Relaxed structures from a DFT study of La on Si's site in Si2CN4 (Aea2)

They can include metastable forms and reference structures, such as a clean host or a free molecule. Learned potentials proposed many of the starting structures, and made any amorphous part.

A periodic cell (C12LaN48Si23, charge -2, net moment 1 μB), relaxed in HSE06 with forces of up to 0.13 eV/Å left:
84
Lattice="10.9346 0 0 5.4673 -6.963 -7.2743 5.4673 6.963 -7.2743" pbc="T T T"
C 16.345 0.025 -14.379
C 10.95 -0.433 -13.335
N 10.854 0.512 -12.627
N 13.691 -1.191 -11.977
N 18.779 1.164 -11.953
C 19.035 -0.007 -11.907
N 19.248 -1.19 -11.822
C 13.672 0.01 -11.84
N 13.651 1.197 -11.66
Si 7.625 -4.133 -9.773
Si 15.882 -2.685 -9.772
Si 13.247 -4.151 -9.674
Si 10.423 -2.824 -9.716
Si 11.513 2.84 -9.725
Si 16.898 2.94 -9.739
Si 8.742 4.127 -9.726
Si 14.193 4.332 -9.747
N 16.24 -1.044 -9.554
N 10.717 -1.166 -9.456
C 10.97 0.012 -9.462
C 16.359 0.143 -9.536
N 16.473 1.335 -9.467
N 11.22 1.187 -9.393
N 17.074 -3.684 -9.204
N 11.669 -3.791 -8.996
N 8.919 -3.292 -8.999
N 14.353 -2.986 -8.993
N 7.491 3.216 -8.967
N 12.997 3.316 -8.973
N 10.243 3.763 -8.971
N 15.722 3.929 -8.977
La 16.306 -5.251 -7.665
Si 11.463 -4.114 -7.318
Si 8.641 -2.993 -7.295
Si 14.195 -2.711 -7.277
Si 7.663 2.73 -7.315
Si 13.169 2.935 -7.312
Si 10.376 4.153 -7.305
Si 15.946 4.175 -7.288
C 8.14 -0.12 -7.162
N 8.051 1.088 -7.165
N 11.116 -5.763 -7.086
N 8.233 -1.312 -7.128
C 13.652 0.108 -7.07
N 13.553 1.305 -7.067
N 10.626 5.814 -7.076
N 13.746 -1.085 -7.02
N 5.591 5.741 -7.027
N 12.955 -3.726 -6.561
N 10.243 -3.15 -6.589
N 11.65 3.272 -6.553
N 8.874 3.718 -6.563
N 14.398 3.888 -6.562
N 7.583 -4.043 -6.549
N 15.602 -3.2 -6.524
N 6.149 3.063 -6.543
Si 7.699 -4.174 -4.892
Si 13.113 -4.115 -4.89
Si 4.942 -2.879 -4.918
Si 10.375 -2.753 -4.921
Si 11.468 2.9 -4.877
Si 8.7 4.158 -4.901
Si 14.238 4.167 -4.877
Si 6.023 2.763 -4.842
N 10.759 -1.104 -4.738
C 10.882 0.087 -4.719
N 11.004 1.282 -4.658
N 5.268 -1.213 -4.63
C 5.454 -0.036 -4.589
N 5.614 1.16 -4.496
N 13.055 3.113 -4.206
N 10.248 3.926 -4.193
N 6.187 -3.773 -4.113
N 11.62 -3.672 -4.135
N 3.434 -3.244 -4.096
N 8.888 -3.106 -4.134
N 7.559 3.114 -4.111
N 4.827 3.813 -4.136
N 2.952 -1.159 -2.271
N 8.288 -0.999 -2.336
C 2.605 -0.017 -2.206
N 2.212 1.127 -2.086
C 8.757 0.098 -1.928
N 8.534 1.364 -1.869

A periodic cell (C12LaN48Si23, net moment 1 μB), relaxed in HSE06 with forces of up to 0.12 eV/Å left:
84
Lattice="10.9346 0 0 5.4673 -6.963 -7.2743 5.4673 6.963 -7.2743" pbc="T T T"
C 16.389 0.008 -14.357
C 10.957 -0.385 -13.421
N 10.989 0.574 -12.723
N 13.738 -1.166 -11.991
C 13.729 0.031 -11.933
C 19.078 -0.011 -11.891
N 18.859 1.168 -11.914
N 19.27 -1.198 -11.833
N 13.741 1.234 -11.839
Si 7.655 -4.119 -9.759
Si 15.906 -2.68 -9.763
Si 13.216 -4.112 -9.701
Si 10.448 -2.815 -9.732
Si 11.497 2.827 -9.709
Si 16.945 2.919 -9.728
Si 8.764 4.175 -9.711
Si 14.209 4.185 -9.72
N 16.06 -1.021 -9.524
C 10.958 0.007 -9.471
C 16.337 0.14 -9.502
N 10.741 -1.175 -9.438
N 11.171 1.188 -9.429
N 16.595 1.306 -9.424
N 17.133 -3.613 -9.155
N 11.682 -3.779 -8.985
N 8.952 -3.268 -8.994
N 13.008 3.221 -8.959
N 7.516 3.265 -8.956
N 10.269 3.794 -8.964
N 15.729 3.881 -8.978
N 14.435 -3.163 -8.94
La 16.29 -5.18 -7.689
Si 11.487 -4.136 -7.308
Si 8.722 -2.863 -7.337
Si 14.224 -2.748 -7.256
Si 7.679 2.789 -7.31
Si 13.175 2.864 -7.283
Si 10.416 4.146 -7.289
Si 15.924 4.174 -7.29
N 11.116 -5.771 -7.098
N 8.224 -1.268 -7.078
N 13.735 -1.142 -7.088
C 8.136 -0.065 -7.132
C 13.659 0.053 -7.075
N 8.047 1.13 -7.145
N 5.441 5.799 -7.128
N 13.571 1.247 -7.014
N 10.722 5.791 -7.028
N 10.243 -3.183 -6.564
N 8.903 3.743 -6.557
N 14.394 3.846 -6.557
N 7.581 -3.927 -6.545
N 12.987 -3.765 -6.548
N 15.656 -3.202 -6.495
N 6.171 3.127 -6.54
N 11.654 3.212 -6.543
Si 13.145 -4.129 -4.866
Si 4.945 -2.844 -4.884
Si 10.41 -2.763 -4.896
Si 6.038 2.791 -4.853
Si 11.482 2.874 -4.86
Si 8.74 4.17 -4.901
Si 14.24 4.155 -4.876
Si 7.708 -4.148 -4.824
N 10.765 -1.115 -4.728
C 10.892 0.076 -4.678
N 5.288 -1.191 -4.604
C 5.492 -0.014 -4.59
N 11.001 1.268 -4.567
N 5.697 1.173 -4.511
N 13.067 3.097 -4.19
N 10.274 3.918 -4.174
N 6.205 -3.747 -4.095
N 11.639 -3.698 -4.127
N 3.442 -3.207 -4.082
N 8.905 -3.107 -4.12
N 7.569 3.166 -4.11
N 4.836 3.81 -4.139
N 2.985 -1.106 -2.242
N 8.3 -1.132 -2.234
C 8.277 0.054 -2.175
C 2.617 0.024 -2.145
N 2.199 1.163 -1.987
N 8.324 1.265 -2.026

A periodic cell (C12LaN48Si23, charge +1), relaxed in HSE06 with forces of up to 0.11 eV/Å left:
84
Lattice="10.9346 0 0 5.4673 -6.963 -7.2743 5.4673 6.963 -7.2743" pbc="T T T"
C 16.401 -0.001 -14.335
C 10.934 -0.363 -13.41
N 10.971 0.624 -12.753
N 13.718 -1.187 -11.977
C 13.721 0.01 -11.93
C 19.087 0.012 -11.883
N 18.883 1.195 -11.911
N 19.273 -1.175 -11.825
N 13.741 1.214 -11.846
Si 15.9 -2.665 -9.769
Si 7.64 -4.1 -9.738
Si 13.214 -4.121 -9.71
Si 10.452 -2.82 -9.723
Si 11.495 2.817 -9.689
Si 16.936 2.933 -9.725
Si 8.762 4.176 -9.706
Si 14.206 4.184 -9.723
N 16.107 -1.018 -9.531
C 16.342 0.153 -9.507
N 10.768 -1.185 -9.419
C 10.964 0.001 -9.449
N 11.161 1.185 -9.405
N 16.558 1.327 -9.425
N 17.105 -3.612 -9.106
N 11.684 -3.8 -8.98
N 8.952 -3.27 -8.988
N 14.411 -3.124 -8.958
N 13.006 3.227 -8.95
N 7.516 3.262 -8.959
N 10.268 3.805 -8.964
N 15.726 3.904 -8.975
La 16.303 -5.339 -7.819
Si 11.5 -4.158 -7.305
Si 8.737 -2.872 -7.329
Si 14.173 -2.713 -7.301
Si 7.668 2.777 -7.311
Si 13.162 2.896 -7.271
Si 10.396 4.149 -7.281
Si 15.915 4.189 -7.286
N 7.999 1.111 -7.151
N 11.223 -5.799 -7.063
N 8.238 -1.282 -7.055
C 8.122 -0.081 -7.125
N 5.416 5.827 -7.126
N 13.922 -1.093 -7.043
C 13.71 0.09 -7.046
N 13.506 1.262 -6.991
N 10.643 5.802 -7.019
N 7.593 -3.952 -6.551
N 10.258 -3.207 -6.565
N 8.894 3.718 -6.551
N 13.008 -3.734 -6.542
N 15.61 -3.287 -6.48
N 6.162 3.143 -6.543
N 11.645 3.235 -6.533
N 14.389 3.858 -6.544
Si 13.146 -4.113 -4.853
Si 10.408 -2.767 -4.899
Si 6.02 2.801 -4.861
Si 11.474 2.874 -4.857
Si 8.725 4.153 -4.899
Si 14.229 4.171 -4.861
Si 7.721 -4.17 -4.824
Si 4.98 -2.843 -4.828
N 5.385 -1.211 -4.76
N 10.752 -1.115 -4.76
C 5.513 -0.019 -4.683
C 10.891 0.073 -4.689
N 5.646 1.167 -4.562
N 11.016 1.262 -4.553
N 13.047 3.126 -4.164
N 10.258 3.901 -4.165
N 6.216 -3.767 -4.083
N 11.648 -3.678 -4.122
N 3.458 -3.183 -4.093
N 8.907 -3.121 -4.118
N 7.554 3.141 -4.115
N 4.825 3.81 -4.129
N 2.974 -1.096 -2.263
N 8.294 -1.124 -2.253
C 2.597 0.027 -2.154
C 8.289 0.06 -2.18
N 2.157 1.161 -1.984
N 8.374 1.273 -2.014

A periodic cell (C12LaN48Si23, charge +2, net moment 1 μB), relaxed in DD-RSH-CAM:
84
Lattice="10.9346 0 0 5.4673 -6.963 -7.2743 5.4673 6.963 -7.2743" pbc="T T T"
C 16.328 -0.019 -14.462
C 10.905 -0.297 -13.505
N 10.907 0.751 -12.959
C 13.725 0.004 -11.983
N 13.743 1.199 -12.027
N 18.856 1.19 -12.028
N 13.72 -1.187 -11.919
N 19.364 -1.142 -11.853
C 19.121 0.026 -11.945
N 11.793 3.149 -11.155
Si 13.25 -4.21 -9.78
Si 8.831 4.16 -9.773
Si 7.651 -4.151 -9.737
Si 10.406 -2.759 -9.676
Si 15.917 -2.649 -9.734
Si 17 2.921 -9.727
Si 14.257 4.104 -9.634
C 16.358 0.138 -9.512
N 16.651 1.288 -9.536
Si 11.55 2.794 -9.538
N 10.613 -1.129 -9.429
N 16.041 -1.011 -9.443
C 10.917 0.023 -9.371
N 11.221 1.165 -9.252
N 17.122 -3.635 -9.144
N 14.412 -3.218 -8.958
N 7.577 3.275 -8.98
N 8.956 -3.342 -8.916
N 10.29 3.793 -8.925
N 15.777 3.831 -8.919
N 11.845 -3.497 -8.809
N 13.054 3.204 -8.823
La 16.124 -5.303 -7.966
Si 13.257 -2.664 -7.822
N 13.247 -1.084 -7.457
N 11.012 -5.809 -7.387
Si 8.597 -2.834 -7.292
Si 7.71 2.816 -7.315
Si 11.332 -4.206 -7.224
N 8.298 -1.199 -7.192
C 8.176 -0.011 -7.188
C 13.377 0.084 -7.206
N 8.063 1.172 -7.153
Si 13.193 2.877 -7.163
Si 10.413 4.135 -7.248
Si 15.945 4.154 -7.245
N 5.418 5.781 -7.095
N 10.715 5.788 -7.003
N 13.514 1.218 -6.914
N 12.874 -3.743 -6.551
N 10.086 -3.285 -6.476
N 6.205 3.144 -6.519
N 11.657 3.232 -6.477
N 8.911 3.753 -6.523
N 14.444 3.804 -6.471
N 5.914 -3.338 -6.389
N 7.269 -3.578 -6.319
Si 13.191 -4.095 -4.889
Si 6.025 2.773 -4.856
Si 8.735 4.171 -4.876
Si 5.23 -2.897 -4.775
Si 10.409 -2.763 -4.848
N 10.677 -1.096 -4.776
Si 11.476 2.877 -4.804
Si 14.26 4.178 -4.815
Si 7.757 -4.172 -4.726
N 5.417 -1.226 -4.702
C 5.558 -0.043 -4.65
C 10.87 0.077 -4.673
N 5.694 1.141 -4.548
N 11.04 1.252 -4.514
N 3.605 -3.242 -4.196
N 11.72 -3.618 -4.11
N 7.551 3.132 -4.119
N 13.058 3.154 -4.142
N 4.842 3.763 -4.053
N 10.249 3.899 -4.124
N 8.974 -3.198 -4.011
N 3.007 -1.116 -2.362
N 8.351 -1.185 -2.213
C 2.61 -0.01 -2.223
C 8.252 -0.022 -2.185
N 2.154 1.109 -2.033
N 8.266 1.197 -2.044

A periodic cell (C12LaN48Si23, charge -2, net moment 1 μB), relaxed in DD-RSH-CAM:
84
Lattice="10.9346 0 0 5.4673 -6.963 -7.2743 5.4673 6.963 -7.2743" pbc="T T T"
C 16.354 0.029 -14.388
C 10.961 -0.459 -13.433
N 10.924 0.501 -12.754
N 13.749 -1.171 -11.953
C 19.081 0.006 -11.951
N 18.844 1.175 -11.965
N 19.286 -1.172 -11.907
C 13.672 0.024 -11.86
N 13.607 1.204 -11.722
Si 7.645 -4.11 -9.764
Si 15.884 -2.705 -9.774
Si 13.239 -4.169 -9.668
Si 10.432 -2.814 -9.716
Si 11.486 2.853 -9.722
Si 16.913 2.908 -9.73
Si 8.722 4.147 -9.701
Si 14.192 4.294 -9.725
N 16.178 -1.057 -9.58
C 16.376 0.111 -9.559
N 10.733 -1.153 -9.501
C 10.955 0.022 -9.506
N 16.574 1.282 -9.493
N 11.173 1.196 -9.445
N 17.096 -3.667 -9.205
N 11.677 -3.762 -8.975
N 8.933 -3.266 -8.986
N 14.39 -3.069 -8.953
N 12.969 3.304 -8.961
N 10.225 3.773 -8.952
N 15.702 3.829 -8.961
N 7.482 3.232 -8.941
La 16.244 -5.143 -7.644
Si 11.463 -4.114 -7.306
Si 8.664 -2.954 -7.285
Si 14.169 -2.703 -7.264
Si 7.669 2.745 -7.298
Si 13.136 2.918 -7.307
Si 15.926 4.101 -7.285
Si 10.371 4.167 -7.29
C 8.192 -0.083 -7.16
N 8.071 1.113 -7.155
N 11.122 -5.768 -7.105
N 8.324 -1.262 -7.139
N 13.696 -1.088 -7.087
C 13.585 0.095 -7.108
N 13.462 1.278 -7.086
N 5.538 5.664 -7.063
N 10.641 5.824 -7.079
N 10.249 -3.163 -6.564
N 7.574 -3.95 -6.535
N 12.949 -3.726 -6.541
N 15.562 -3.144 -6.476
N 6.158 3.048 -6.522
N 11.636 3.281 -6.535
N 8.87 3.738 -6.546
N 14.394 3.811 -6.549
Si 7.685 -4.143 -4.893
Si 13.121 -4.11 -4.873
Si 4.92 -2.841 -4.88
Si 10.376 -2.769 -4.898
Si 11.469 2.884 -4.867
Si 8.701 4.169 -4.885
Si 14.238 4.16 -4.883
Si 6.029 2.767 -4.826
N 10.747 -1.115 -4.715
C 10.904 0.065 -4.712
N 11.068 1.248 -4.672
N 5.23 -1.182 -4.585
C 5.454 -0.02 -4.561
N 5.656 1.16 -4.486
N 13.043 3.151 -4.191
N 10.233 3.878 -4.176
N 6.175 -3.742 -4.102
N 11.626 -3.685 -4.119
N 3.422 -3.229 -4.065
N 8.897 -3.13 -4.108
N 7.547 3.152 -4.09
N 4.815 3.792 -4.126
N 8.31 -1.044 -2.309
N 2.926 -1.145 -2.248
C 2.621 0.002 -2.206
N 2.272 1.152 -2.109
C 8.741 0.073 -1.934
N 8.474 1.325 -1.91

A periodic cell (C12LaN48Si23, net moment 1 μB), relaxed in DD-RSH-CAM:
84
Lattice="10.9346 0 0 5.4673 -6.963 -7.2743 5.4673 6.963 -7.2743" pbc="T T T"
C 16.386 0.017 -14.376
C 10.965 -0.426 -13.483
N 11.039 0.532 -12.804
N 13.787 -1.15 -11.979
N 19.316 -1.179 -11.901
C 13.729 0.038 -11.937
C 19.113 -0.001 -11.937
N 13.7 1.234 -11.863
N 18.89 1.171 -11.948
Si 15.906 -2.698 -9.76
Si 7.663 -4.106 -9.749
Si 13.211 -4.108 -9.689
Si 10.448 -2.803 -9.728
Si 11.477 2.84 -9.707
Si 16.948 2.887 -9.72
Si 8.744 4.179 -9.693
Si 14.211 4.173 -9.701
N 10.738 -1.156 -9.481
N 16.064 -1.04 -9.549
C 10.955 0.019 -9.506
C 16.361 0.108 -9.529
N 11.168 1.192 -9.466
N 16.646 1.26 -9.464
N 17.14 -3.614 -9.154
N 11.687 -3.748 -8.966
N 8.957 -3.251 -8.976
N 15.71 3.799 -8.957
N 14.448 -3.19 -8.915
N 12.976 3.249 -8.948
N 7.502 3.265 -8.936
N 10.245 3.786 -8.946
La 16.269 -5.12 -7.661
Si 11.488 -4.133 -7.298
Si 8.755 -2.829 -7.326
Si 7.679 2.795 -7.295
Si 13.143 2.865 -7.28
Si 15.911 4.112 -7.279
Si 10.402 4.161 -7.28
Si 14.204 -2.734 -7.245
N 11.134 -5.774 -7.117
N 8.287 -1.234 -7.075
N 13.722 -1.13 -7.129
C 8.17 -0.042 -7.128
C 13.609 0.053 -7.113
N 8.052 1.141 -7.14
N 13.481 1.234 -7.06
N 5.398 5.731 -7.144
N 10.7 5.81 -7.054
N 7.596 -3.873 -6.521
N 12.974 -3.747 -6.533
N 10.25 -3.193 -6.545
N 15.621 -3.166 -6.465
N 6.177 3.111 -6.517
N 11.642 3.242 -6.527
N 8.897 3.748 -6.54
N 14.392 3.783 -6.541
Si 13.146 -4.127 -4.86
Si 4.924 -2.823 -4.86
Si 10.412 -2.772 -4.878
Si 11.482 2.869 -4.855
Si 8.737 4.176 -4.887
Si 14.239 4.151 -4.877
Si 7.707 -4.138 -4.8
Si 6.037 2.789 -4.835
N 10.747 -1.121 -4.712
C 10.911 0.059 -4.684
N 5.262 -1.172 -4.58
C 5.49 -0.008 -4.573
N 11.062 1.241 -4.602
N 5.722 1.166 -4.506
N 13.051 3.137 -4.171
N 10.254 3.871 -4.156
N 6.198 -3.726 -4.09
N 11.645 -3.699 -4.11
N 3.431 -3.208 -4.057
N 8.915 -3.126 -4.092
N 7.555 3.194 -4.09
N 4.821 3.789 -4.124
N 2.956 -1.105 -2.23
N 8.372 -1.126 -2.232
C 8.297 0.05 -2.182
C 2.622 0.029 -2.15
N 2.238 1.173 -2.007
N 8.296 1.257 -2.047

A periodic cell (C12LaN48Si23, charge +1), relaxed in DD-RSH-CAM with forces of up to 0.20 eV/Å left:
84
Lattice="10.9346 0 0 5.4673 -6.963 -7.2743 5.4673 6.963 -7.2743" pbc="T T T"
C 16.401 0.008 -14.357
C 10.926 -0.376 -13.481
N 10.985 0.624 -12.863
N 13.758 -1.171 -11.972
N 19.319 -1.168 -11.885
C 13.713 0.018 -11.933
C 19.114 0.008 -11.916
N 13.689 1.213 -11.86
N 18.894 1.182 -11.924
Si 15.908 -2.681 -9.765
Si 7.655 -4.093 -9.724
Si 13.21 -4.121 -9.699
Si 10.455 -2.81 -9.716
Si 11.485 2.825 -9.687
Si 16.945 2.903 -9.712
Si 8.75 4.175 -9.691
Si 14.212 4.168 -9.703
N 10.757 -1.167 -9.457
N 16.086 -1.033 -9.542
C 10.96 0.01 -9.484
C 16.353 0.124 -9.528
N 16.606 1.283 -9.463
N 11.163 1.186 -9.448
N 17.123 -3.607 -9.112
N 11.698 -3.764 -8.957
N 8.963 -3.258 -8.965
N 15.714 3.831 -8.954
N 14.436 -3.173 -8.93
N 12.982 3.248 -8.936
N 7.509 3.266 -8.94
N 10.253 3.794 -8.946
La 16.251 -5.309 -7.865
Si 11.499 -4.153 -7.292
Si 8.768 -2.837 -7.312
Si 14.143 -2.708 -7.294
Si 7.673 2.789 -7.294
Si 13.145 2.889 -7.266
Si 15.906 4.138 -7.275
Si 10.398 4.16 -7.272
N 11.208 -5.794 -7.087
N 8.296 -1.242 -7.066
N 13.863 -1.095 -7.097
C 8.161 -0.051 -7.126
C 13.655 0.082 -7.092
N 8.018 1.13 -7.144
N 5.376 5.773 -7.143
N 13.451 1.244 -7.041
N 10.659 5.814 -7.048
N 7.611 -3.888 -6.522
N 13.005 -3.745 -6.524
N 10.273 -3.198 -6.542
N 6.174 3.139 -6.522
N 11.643 3.249 -6.518
N 8.899 3.73 -6.54
N 14.392 3.802 -6.529
N 15.575 -3.247 -6.445
Si 10.411 -2.769 -4.875
Si 8.724 4.163 -4.891
Si 14.234 4.158 -4.862
Si 7.717 -4.159 -4.806
Si 13.142 -4.127 -4.838
Si 4.964 -2.815 -4.794
Si 6.025 2.807 -4.846
Si 11.477 2.875 -4.848
N 5.338 -1.184 -4.727
N 10.738 -1.114 -4.722
C 5.512 -0.004 -4.66
C 10.907 0.065 -4.682
N 5.691 1.168 -4.555
N 11.063 1.246 -4.579
N 10.243 3.872 -4.15
N 6.212 -3.736 -4.073
N 11.653 -3.68 -4.102
N 3.453 -3.201 -4.072
N 8.919 -3.146 -4.087
N 7.546 3.171 -4.093
N 13.038 3.154 -4.143
N 4.818 3.792 -4.111
N 2.949 -1.1 -2.255
N 8.353 -1.126 -2.25
C 2.594 0.025 -2.157
C 8.298 0.048 -2.193
N 2.174 1.161 -2
N 8.343 1.258 -2.041

A periodic cell (C12LaN48Si23, charge +3), relaxed in HSE06 with forces of up to 0.14 eV/Å left:
84
Lattice="10.9346 0 0 5.4673 -6.963 -7.2743 5.4673 6.963 -7.2743" pbc="T T T"
C 16.363 -0.052 -14.468
C 10.669 -0.025 -13.695
N 13.691 1.217 -12.334
C 13.716 0.025 -12.101
N 13.74 -1.15 -11.873
N 18.773 1.153 -11.887
N 19.394 -1.173 -11.774
C 19.092 -0.008 -11.847
N 15.741 -3.037 -11.362
N 11.759 3.044 -11.183
Si 13.194 -4.189 -9.808
Si 8.865 4.122 -9.771
Si 7.659 -4.167 -9.703
Si 10.422 -2.788 -9.689
Si 15.932 -2.7 -9.659
Si 16.993 2.914 -9.697
Si 14.246 4.083 -9.613
N 16.57 1.295 -9.468
Si 11.563 2.739 -9.527
N 10.607 -1.161 -9.443
C 16.36 0.112 -9.421
N 16.125 -1.068 -9.324
C 10.931 -0.012 -9.338
N 11.254 1.129 -9.17
N 17.087 -3.782 -9.074
N 14.406 -3.283 -8.965
N 7.587 3.277 -8.98
N 8.962 -3.339 -8.913
N 10.319 3.753 -8.918
N 15.795 3.915 -8.923
N 11.835 -3.516 -8.806
N 13.078 3.131 -8.82
Si 13.298 -2.727 -7.779
N 10.902 -5.822 -7.403
N 13.334 -1.151 -7.373
Si 8.724 -2.72 -7.333
Si 7.716 2.898 -7.301
Si 11.333 -4.243 -7.225
N 8.449 -1.103 -7.202
Si 10.46 4.109 -7.237
Si 15.925 4.233 -7.231
C 13.457 0.031 -7.129
C 8.251 0.086 -7.147
N 8.07 1.262 -7.053
Si 13.211 2.82 -7.14
N 5.39 5.877 -7.055
N 10.892 5.734 -6.997
N 13.589 1.18 -6.836
N 12.876 -3.826 -6.539
N 10.125 -3.261 -6.473
N 11.651 3.128 -6.457
N 6.201 3.224 -6.54
N 8.927 3.837 -6.522
N 14.423 3.832 -6.473
N 6.116 -2.9 -6.369
N 7.281 -3.331 -6.272
N 5.063 -5.816 -6.199
Si 13.181 -4.147 -4.872
Si 6.031 2.794 -4.895
Si 8.764 4.204 -4.859
Si 10.42 -2.782 -4.832
Si 11.475 2.871 -4.763
Si 14.257 4.159 -4.798
Si 7.756 -4.193 -4.715
Si 5.203 -2.907 -4.729
N 10.657 -1.09 -4.749
N 5.444 -1.249 -4.552
C 5.576 -0.049 -4.628
C 10.838 0.082 -4.584
N 5.712 1.144 -4.641
N 10.978 1.262 -4.289
N 3.592 -3.271 -4.198
N 7.551 3.165 -4.151
N 11.715 -3.624 -4.087
N 13.059 3.131 -4.114
N 4.844 3.732 -4.056
N 8.965 -3.218 -4.006
N 3.113 -1.146 -2.362
N 8.267 -1.235 -2.196
C 8.056 -0.07 -2.244
C 2.711 -0.033 -2.237
N 8.036 1.154 -2.179
N 2.219 1.083 -2.06
La 10.608 1.166 -1.406

A periodic cell (C12LaN48Si23, charge +2, atomic moments summing to 0.7 μB), relaxed in HSE06:
84
Lattice="10.9346 0 0 5.4673 -6.963 -7.2743 5.4673 6.963 -7.2743" pbc="T T T"
C 16.336 -0.028 -14.48
C 10.881 -0.245 -13.46
N 10.828 0.816 -12.908
N 13.779 1.201 -12.084
C 13.724 -0.002 -12.001
N 18.789 1.176 -11.991
N 13.677 -1.201 -11.899
C 19.079 0.009 -11.898
N 19.34 -1.165 -11.786
N 11.795 3.122 -11.166
Si 13.265 -4.21 -9.783
Si 8.854 4.154 -9.787
Si 7.654 -4.173 -9.743
Si 10.416 -2.769 -9.686
Si 15.929 -2.629 -9.728
Si 17.001 2.96 -9.73
Si 14.254 4.113 -9.643
C 16.333 0.171 -9.483
N 16.608 1.337 -9.513
Si 11.569 2.783 -9.537
N 10.582 -1.138 -9.408
N 16.027 -0.992 -9.403
C 10.905 0.019 -9.341
N 11.225 1.166 -9.204
N 17.134 -3.625 -9.14
N 14.43 -3.213 -8.958
N 7.593 3.278 -8.993
N 8.973 -3.378 -8.933
N 10.316 3.803 -8.934
N 15.794 3.913 -8.935
N 11.857 -3.494 -8.824
N 13.088 3.165 -8.83
La 16.129 -5.304 -7.968
Si 13.271 -2.667 -7.817
N 10.985 -5.813 -7.461
N 13.255 -1.091 -7.411
Si 8.592 -2.856 -7.321
Si 7.718 2.819 -7.325
Si 11.331 -4.218 -7.247
N 8.266 -1.224 -7.213
C 8.168 -0.023 -7.196
C 13.422 0.083 -7.159
Si 13.222 2.871 -7.157
Si 10.433 4.127 -7.249
Si 15.962 4.205 -7.248
N 8.077 1.173 -7.147
N 5.462 5.835 -7.069
N 10.757 5.773 -6.967
N 13.594 1.224 -6.858
N 12.885 -3.778 -6.566
N 10.085 -3.292 -6.495
N 6.206 3.152 -6.54
N 11.667 3.198 -6.488
N 8.92 3.762 -6.533
N 14.449 3.857 -6.485
N 7.249 -3.602 -6.351
N 5.891 -3.355 -6.42
Si 13.184 -4.106 -4.893
Si 10.406 -2.758 -4.868
Si 6.033 2.765 -4.874
Si 8.742 4.171 -4.881
Si 5.224 -2.932 -4.8
N 10.659 -1.087 -4.821
Si 11.481 2.879 -4.803
Si 14.268 4.174 -4.812
Si 7.761 -4.179 -4.741
N 5.423 -1.254 -4.714
C 5.552 -0.059 -4.662
C 10.843 0.092 -4.671
N 5.674 1.138 -4.555
N 10.998 1.274 -4.463
N 3.605 -3.26 -4.209
N 13.079 3.111 -4.156
N 11.722 -3.592 -4.119
N 7.572 3.102 -4.135
N 4.864 3.772 -4.068
N 10.273 3.94 -4.134
N 8.969 -3.188 -4.028
N 3.033 -1.123 -2.385
N 8.276 -1.202 -2.213
C 2.606 -0.019 -2.219
C 8.219 -0.024 -2.171
N 2.123 1.096 -2.007
N 8.266 1.201 -2.015

A periodic cell (C12LaN48Si23, charge -1), relaxed in HSE06 with forces of up to 0.14 eV/Å left:
84
Lattice="10.9346 0 0 5.4673 -6.963 -7.2743 5.4673 6.963 -7.2743" pbc="T T T"
C 16.373 0.027 -14.369
C 10.906 -0.449 -13.36
N 10.937 0.451 -12.582
N 13.757 -1.157 -11.99
N 19.239 -1.206 -11.871
C 19.061 -0.013 -11.906
N 18.848 1.17 -11.904
C 13.712 0.039 -11.832
N 13.672 1.228 -11.639
Si 7.66 -4.102 -9.776
Si 15.893 -2.712 -9.763
Si 13.191 -4.099 -9.719
Si 10.425 -2.799 -9.729
Si 11.501 2.837 -9.73
Si 16.954 2.903 -9.736
Si 8.767 4.166 -9.72
Si 14.219 4.187 -9.734
N 10.737 -1.158 -9.471
N 16.074 -1.047 -9.532
C 10.944 0.028 -9.476
C 16.353 0.116 -9.51
N 11.144 1.213 -9.402
N 16.618 1.286 -9.435
N 17.123 -3.645 -9.175
N 11.665 -3.757 -8.993
N 8.938 -3.252 -8.99
N 14.402 -3.143 -8.967
N 13.009 3.224 -8.973
N 7.524 3.251 -8.962
N 10.276 3.806 -8.974
N 15.736 3.86 -8.985
La 5.699 -5.086 -7.425
Si 11.478 -4.109 -7.313
Si 8.697 -2.929 -7.292
Si 14.208 -2.761 -7.277
Si 7.687 2.771 -7.314
Si 13.168 2.864 -7.3
Si 10.412 4.158 -7.3
Si 15.928 4.165 -7.303
N 11.084 -5.747 -7.11
N 8.271 -1.272 -7.1
N 13.684 -1.155 -7.111
C 8.167 -0.076 -7.138
C 13.622 0.043 -7.096
N 8.064 1.131 -7.136
N 5.423 5.787 -7.11
N 13.547 1.243 -7.034
N 10.721 5.802 -7.041
N 12.99 -3.785 -6.56
N 10.285 -3.119 -6.578
N 6.172 3.122 -6.552
N 11.654 3.229 -6.554
N 8.9 3.752 -6.569
N 14.397 3.828 -6.573
N 7.644 -3.992 -6.526
N 15.637 -3.141 -6.501
Si 7.733 -4.153 -4.861
Si 13.146 -4.128 -4.877
Si 4.952 -2.824 -4.889
Si 10.419 -2.756 -4.904
Si 6.03 2.811 -4.864
Si 11.48 2.885 -4.872
Si 8.735 4.189 -4.912
Si 14.237 4.154 -4.897
N 10.782 -1.117 -4.668
C 10.906 0.078 -4.669
N 5.284 -1.175 -4.57
C 5.477 0.006 -4.578
N 11.019 1.275 -4.612
N 5.665 1.2 -4.52
N 13.067 3.105 -4.207
N 10.264 3.908 -4.182
N 6.206 -3.748 -4.117
N 11.645 -3.701 -4.132
N 3.445 -3.21 -4.092
N 8.922 -3.11 -4.127
N 7.556 3.186 -4.128
N 4.825 3.826 -4.144
N 2.983 -1.122 -2.251
N 8.317 -1.144 -2.227
C 2.646 0.024 -2.177
C 8.247 0.051 -2.198
N 8.212 1.259 -2.097
N 2.265 1.175 -2.04
